Simulation summary

Within HSE06, TlSnF3 (Cc) is found to have a theoretical band gap of 3.90 eV.
Within r2SCAN, Sr₃As₁₀P₄ (P2₁/c) is found to have an ion-clamped dielectric constant of 9.54.
VRuSi (Pnma) was studied in PBE, where its theoretical band gap equals 0.00 eV.
Within r2SCAN, static, by perturbation theory, rhombohedral CsPbF₃ is found to have a static powder SHG coefficient of 0.93 pm/V and a maximum static nonlinear optical coefficient d over all directions for parallel polarisations of 1.69 pm/V.
ThBC (C2/m) was studied in anisotropic Eliashberg theory in PBEsol, where its anisotropic Eliashberg Tc equals 4.5 K.
Within r2SCAN, double perovskite Ba₂ScTaO₆ is found to have a theoretical band gap of 3.63 eV. Measurements on it find a band gap of 4.66 eV (powder, diffuse reflectance).
Within r2SCAN, NaCuTe (P4/nmm) is found to have a density ρ of 5.26 g/cm^3, a ΔE vs. competing phases of 34 meV/atom and an atomisation energy per atom of 3.00 eV per atom.
BiSbS₂I₂ (Pmc2₁) was studied in HSE06, where its theoretical Eg (direct) equals 2.42 eV.
Within r2SCAN, Ti₃ZnAl (I4mm) (remark: the magnetic order is undecided) is found to have a net magnetic moment μ of 0.17 μB/atom.
Within r2SCAN+U+rVV10, Li₂MnBr₄ (Cmmm) is found to have a heat of formation of -1.53 eV per atom.
Within r2SCAN, Ca₂YOF₅ (P3m1) is found to have a net magnetic moment μ of 0.00 μB/atom.
Within HSE06, CsK₂BP₂ (I4/mmm) is found to have a theoretical band gap of 2.57 eV.
Within an independent-particle absorption spectrum (r2SCAN, shifted to HSE06's gap), paraelectric SbSI (Pnma) (remark: by direct transitions alone, 0.14 eV above the indirect gap) is found to have an absorption onset (α = 1 μm⁻¹) of 2.34 eV.
LiIrBe₂ (Fm-3m) was studied in linear response in PBEsol, where its total EPC strength equals 0.48.
Within r2SCAN+rVV10, CaBeF₄ (I4₁/amd) is found to have an ε(0) of 5.1.
K₅Ba₂P₃ (P6₃/mmc) was studied in r2SCAN+rVV10, where its density ρ equals 2.83 g/cm^3, its ΔE vs. competing phases equals 14 meV/atom and its atomisation energy per atom equals 2.65 eV per atom.
NbTcSb (I4/mmm) was studied in r2SCAN, where its theoretical band gap equals 0.00 eV.
Within r2SCAN+rVV10, Ga₂Te₂Se (Cc) is found to have a net magnetic moment μ of 0.00 μB/atom.
Within HSE06, CsAu (Fm-3m) is found to have a heat of formation of -0.25 eV per atom.
Within derived from perturbation theory for the dielectric response (r2SCAN), TlCa₂SbTe₄ (Cmmm) is found to have a largest principal refractive index of 4.29 and an average Born effective charge of Sb of 7.65 e.
K₂CdO₂ (Pbcn) was studied in r2SCAN, where its density ρ equals 3.88 g/cm^3, its ΔE vs. competing phases equals -22 meV/atom and its atomisation energy per atom equals 2.99 eV per atom.
Ac2Zr3O9 (P-1) was studied in r2SCAN, where its ion-clamped dielectric constant equals 4.53, its min ω_opt(Γ) equals 64 1/cm, its ω_max(Γ) with LO–TO splitting equals 764 1/cm and its mean wavenumber of the polar vibrational modes equals 146 1/cm.
SmCrS₃ (Pnma) was studied in r2SCAN, averaged at 300 K, where its ⟨mh*⟩ equals 0.57 m_e.
RuMo2Se4 (P-1) was studied in r2SCAN, where its electron effective mass equals 0.74 m_e.